With PBE, we obtain for Hf₄C₂N [F222, No. 22] a V/N of 14.0 Å3/atom.
With PBE, we obtain for rhombohedral barium metatitanate [R3m, No. 160] a V/N of 13.4 Å3/atom. As measured, it has a volume of 12.84 Å³/atom (diffraction).
With PBEsol, we obtain for Ga₂GeSiO₇ [Cm, No. 8] a V/N of 10.8 Å3/atom.
With EAM (force field), we obtain for Ni2CuAu5 [P2/m] a V/N of 15.1 Å3/atom.
With r²SCAN+D3(BJ), we obtain for aluminium (Al) a V/N of 15.7 Å3/atom. As measured, it has a volume of 16.60 Å³/atom (diffraction).
With PBEsol, we obtain for SrBa [Cmmm, No. 65] a V/N of 54.4 Å3/atom.
With PBEsol, we obtain for Cd₂AsCl [P3m1, No. 156] a V/N of 28.7 Å3/atom.
Calculations on HgCd₃MgTe₅ [Imm2, No. 44] with MACE-MPA-0 (machine-learned potential) yield a V/N of 36.5 Å3/atom.
Calculations on AlFeLa₂O₆ [R3̄, No. 148] with MACE-MPA-0 (machine-learned potential) (remark: not the ground state) yield a V/N of 11.9 Å3/atom.
Calculations on V₃HfO₈ [Pmmm, No. 47] with PET-OMat-S (machine-learned potential) yield a V/N of 11.0 Å3/atom.
Calculations on EuGeN₂ [P3m1, No. 156] with PET-OMat-S (machine-learned potential) yield a V/N of 16.3 Å3/atom.
With PET-OMat-S (machine-learned potential), we obtain for ramsdellite manganese(IV) oxide (remark: not the ground state) a V/N of 10.6 Å3/atom. As measured, it has a volume of 9.96 Å³/atom (diffraction).
With PW91, we obtain for columbium (Nb) a V/N of 18.0 Å3/atom. Experiment gives it a volume of 18.56 Å³/atom (diffraction).
Calculations on tetragonal chalcocite (dicopper sulfide) with PBEsol yield a V/N of 14.1 Å3/atom. Experiment gives it a volume of 15.02 Å³/atom (diffraction).
Calculations on delta-GaSe [P63mc] with PET-OMat-S+D3(BJ) (machine-learned potential) yield a V/N of 24.5 Å3/atom. When it is measured, the volume is 24.41 Å³/atom (diffraction).
Calculations on lutetium orthoaluminate (LuAlO₃) [R3c, No. 161] with SevenNet-l3i5 (machine-learned potential) yield a V/N of 10.3 Å3/atom.
With MACE-MPA-0 (machine-learned potential), we obtain for Ti₈CN₃ [C222, No. 21] a V/N of 13.0 Å3/atom.
With PBE+D3(BJ), we obtain for Ga₄TeSe₃ [P3m1, No. 156] a V/N of 25.8 Å3/atom.
With PBE, we obtain for ZrCoBi [F-43m] a V/N of 20.1 Å3/atom.
With PBEsol, we obtain for SnRb₄S₄ [P4̄3m, No. 215] a V/N of 33.0 Å3/atom. When SnRb4S4 (P-43n) is measured, the volume is 33.81 Å³/atom (294 K, diffraction).
Calculations on NbTa₃C₂N₂ [I4/mmm, No. 139] with r2SCAN yield a V/N of 10.9 Å3/atom.
Calculations on GeBiSbTe₄ [R3m, No. 160] with r²SCAN+rVV10 yield a V/N of 31.9 Å3/atom.
Calculations on TiSi₂O₆ [C2, No. 5] with PBEsol+U yield a V/N of 13.6 Å3/atom.
With rev-vdW-DF2, we obtain for LaSnPb2 [P4/mmm] a V/N of 30.6 Å3/atom.